Simulation summary

- ordered PbS0.25Se0.75 in I4/mmm, no. 139, +2.25% [001] uniaxial strain: DFT-PBEsol a-axis length 6.044 angstrom, unit-cell parameter c 24.78 angstrom, ρ 8.057 g/cc, avg. NN distance r_NN 3.013 angstrom, minimum first-shell distance around Se 3.022 angstrom, longest Se bond length in the first coordination shell 3.208 angstrom
- Na11Li3Ni2O9 in P1, no. 1: PBE+U a-axis length 6.470 angstrom, length of lattice vector b 6.487 angstrom, unit-cell parameter c 9.142 angstrom
- ordered Mg0.5Zn0.5Se0.5Te0.5 in Pmm2, no. 25: DFT-PBEsol a-axis length 4.208 angstrom, length of lattice vector b 4.279 angstrom, unit-cell parameter c 6.041 angstrom, ρ 4.522 g/cc, avg. NN distance r_NN 2.545 angstrom
- KNbO3 in Amm2, +1% biaxial strain in the (100) plane: DFT-PBEsol a-axis length 3.943 angstrom, length of lattice vector b 5.738 angstrom, unit-cell parameter c 5.755 angstrom, ρ 4.591 g/cc, avg. NN distance r_NN 2.069 angstrom, minimum first-shell distance around Nb 1.877 angstrom; vs observed: KNbO3 (perovskite, Amm2): a = 4.007 Å (on the paper's own axes); unstrained KNbO3 (orthorhombic, Amm2): density 4.617 g/cm³
- WMoS4 in P-6m2, +1% uniaxial strain along [1-100]: PBE+D3(BJ) a-axis length 3.173 angstrom, unit-cell parameter c 12.09 angstrom, ρ 6.471 g/cc, avg. NN distance r_NN 2.403 angstrom, minimum first-shell distance around W 2.407 angstrom, longest W bond length in the first coordination shell 2.415 angstrom
- ordered Ge0.5Si0.5O2 in P321, no. 150: DFT-PBEsol a-axis length 5.114 angstrom, ρ 2.711 g/cc
- Mg3ZnO4 in Pm-3m: DFT-PBEsol a-axis length 4.228 angstrom, ρ 4.444 g/cc, avg. NN distance r_NN 2.114 angstrom, minimum first-shell distance around Mg 2.114 angstrom, longest Mg bond length in the first coordination shell 2.114 angstrom
- Sr2SnZrO6 in Pmm2, no. 25, at p = 12 GPa: DFT-PBEsol a-axis length 4.014 angstrom, length of lattice vector b 7.987 angstrom, unit-cell parameter c 4.027 angstrom, ρ 6.188 g/cc, avg. NN distance r_NN 2.140 angstrom, minimum first-shell distance around Sn 1.976 angstrom
- Li6CuCrF12 in R-3, no. 148: PBE+U a-axis length 8.563 angstrom, unit-cell parameter c 10.08 angstrom
- ordered Sn0.75Si1.25GeC in P3m1, no. 156, at p = 2.5 GPa: DFT (r2SCAN) a-axis length 3.624 angstrom, unit-cell parameter c 24.36 angstrom, ρ 5.004 g/cc, avg. NN distance r_NN 2.152 angstrom, minimum first-shell distance around C 1.880 angstrom, longest C bond length in the first coordination shell 2.214 angstrom
- LaOBiS2 in P4/nmm: PBE+D3(BJ) a-axis length 4.019 angstrom, unit-cell parameter c 13.90 angstrom, ρ 6.330 g/cc, avg. NN distance r_NN 2.519 angstrom; vs observed: a = 4.065, c = 13.861 Å (tetragonal layered, CeOBiS2 type, 300 K, synchrotron powder XRD)
- LaScNb2O8 in I-4, -3% uniaxial strain along [001]: DFT-PBEsol a-axis length 5.224 angstrom, unit-cell parameter c 10.59 angstrom, ρ 5.720 g/cc, avg. NN distance r_NN 1.952 angstrom, minimum first-shell distance around Nb 1.871 angstrom, longest Nb bond length in the first coordination shell 1.884 angstrom
- Hf2Ti2NbN5 in R3m, no. 160, biaxial ε_∥ = +0.5%, (0001) plane: DFT-PBE a-axis length 3.131 angstrom, unit-cell parameter c 37.98 angstrom, ρ 9.513 g/cc, avg. NN distance r_NN 2.195 angstrom, minimum first-shell distance around Hf 2.211 angstrom, longest Hf bond length in the first coordination shell 2.258 angstrom
- ordered In0.5Al0.5N in Cm, no. 8, biaxial ε_∥ = +1.2%, (100) plane: DFT (r2SCAN) a-axis length 12.09 angstrom, length of lattice vector b 3.346 angstrom, unit-cell parameter c 5.853 angstrom, ρ 5.410 g/cc, avg. NN distance r_NN 1.967 angstrom, minimum first-shell distance around In 2.112 angstrom
- ZnB4Sn in Pmmm, no. 47: DFT-PBEsol a-axis length 3.094 angstrom, length of lattice vector b 3.780 angstrom, unit-cell parameter c 5.369 angstrom, ρ 6.011 g/cc, avg. NN distance r_NN 2.039 angstrom
- Cs2CdSeSO6 in R3m, no. 160, at p = 4.5 GPa: DFT (r2SCAN) a-axis length 5.665 angstrom, unit-cell parameter c 19.94 angstrom, ρ 5.261 g/cc, avg. NN distance r_NN 1.938 angstrom, minimum first-shell distance around S 1.535 angstrom, longest S bond length in the first coordination shell 1.535 angstrom